First-principles data

According to PBE+U, Co3Fe3O8 in No. 166 has a magnetic moment of 0.64 μB per atom. At the DFT-LDA level, Zn2GeSiN4 in P21 shows an average nearest-neighbor distance at the 4-coordinate Zn site of 2.014 Å. At the PET-MAD-S 1.6 (machine-learned potential) level, CHfNTi in No. 123 shows an atomic volume of 11.0 A^3/atom. According to PET-OMat-S (machine-learned potential), AlNiTi in No. 38 (+2% uniaxial strain parallel to [010]) has an atomic volume of 14.2 A^3/atom. In the lab, FeCo2In (Fm-3m) at ambient pressure shows a volume of 11.67 Å³/atom (diffraction). According to PET-OMat-S (machine-learned potential), Heusler FeCo2In in Fm-3m (at 9 GPa) has an atomic volume of 12.7 A^3/atom. According to DFT (PBE), VNb2TaO8 in P2/m (+2% uniaxial strain along [100], other dimensions held) (remark: doubtful) has a magnetic moment of 0.02 μB per atom. At the DFT (PBE) level, BaO6PbTi2 in No. 123 (biaxially strained by -1% in the (110) plane) shows a strain energy of 2.891 meV atom⁻¹ and an average in-plane stress (tensile positive) of -3.566 GPa. At the GLLB-SC level, lithium strontium orthosilicate in No. 152 (pressurized to 15 GPa) shows a theoretical lowest direct bandgap of 9.426 eV. At the DFT (PBEsol) level, a nanosheet of MoS4Ta (uniaxial ΔL/L0 = -0.5% along the in-plane direction orthogonal to a shortest lattice vector) shows a D(E) averaged from about 0.2 eV below to about 0.2 eV above EF of 0.449 states/eV per atom, a strain energy of 0.332 meV atom⁻¹ and an in-plane uniaxial stress (+ tensile, − compressive) of -0.575 N/m. Experimentally, unstrained NbAs (body-centred tetragonal, non-centrosymmetric (C4v), I41md) has a highest zone-centre phonon of 275 cm⁻¹ (single crystal, 300 K, Raman spectroscopy). At the PET-OMat-S+D3(BJ) (machine-learned potential) level, NbAs in I41md (+1.5% uniaxial strain along [100]) (remark: without LO-TO splitting) shows a maximum zone-center phonon frequency (no LO-TO splitting) of 286 1/cm. At the DFT (PBEsol) level, CoNiRuSi6 in No. 156 (-2% uniaxial strain parallel to [1-100]) shows an average transverse strain of 0.720 %. At the r2SCAN meta-GGA level, Co6Ge6Ti in No. 191 shows a D(E) averaged from about 0.4 eV below to about 0.4 eV above EF of 0.625 states/eV per atom. At the r2SCAN meta-GGA level, CdMgO4Zn2 in No. 156 (biaxially strained by +2% in the (11-20) plane) shows a theoretical E_gap of 0.91 eV. According to PBE0, Al2InN6Sc3 in No. 12 (biaxially strained by +3% in the (001) plane) has a theoretical E_gap of 2.69 eV. At the PBE+D3(BJ) level, HfPtS4 in P2/m shows an atomic volume of 19.8 A^3/atom. According to WC, Mg14NaV in No. 187 has a magnetic moment of 0.20 μB per atom. At the r2SCAN meta-GGA level, a nanosheet of antimony(III) iodide shows a lowest zone-center optical phonon frequency (negative if imaginary) of 27.30 1/cm. According to DFT (PBE), Dy3Fe12Pd8Si6 in No. 225 has an atomic volume of 14.7 A^3/atom. According to MACE-MPA-0 (machine-learned potential), N2NbTa in No. 44 has a lowest zone-center optical phonon frequency (negative if imaginary) of 178.5 1/cm. According to DFT (PBE), KLi2NaSe2 in No. 99 has an elastic constant C33 of 25.77 GPa, an elastic constant C44 of 12.68 GPa, a ν_VRH of 0.261, a longitudinal wave speed cL in a polycrystal of 3.859 km/s, a shear sound speed (polycrystalline) of 2.194 km/s and a θD from elastic constants of 255.4 K. Experimentally, SrRuO3 (perovskite, Pnma) has an ordered moment of 1.4 μB (for Ru, neutron diffraction). At the r2SCAN meta-GGA level, monostrontium ruthenate in No. 140 shows a D(E) averaged from about 0.2 eV below to about 0.2 eV above EF of 0.233 states/eV per atom, a near-EF spin polarization of -94.12 % and a highest spin moment of any atom of 1.115 μ_B. According to DFT (PBE), TiWC in P3m1 has an atomic volume of 12.6 A^3/atom. Experiment gives Ru (P63/mmc) a bulk modulus of 320.8 GPa (298 K, isothermal). According to DFT (PBEsol), fcc elemental ruthenium has a bulk modulus of 344 GPa. According to r2SCAN meta-GGA, Cu2CN2 in I4/mmm has an atomic volume of 12.2 A^3/atom.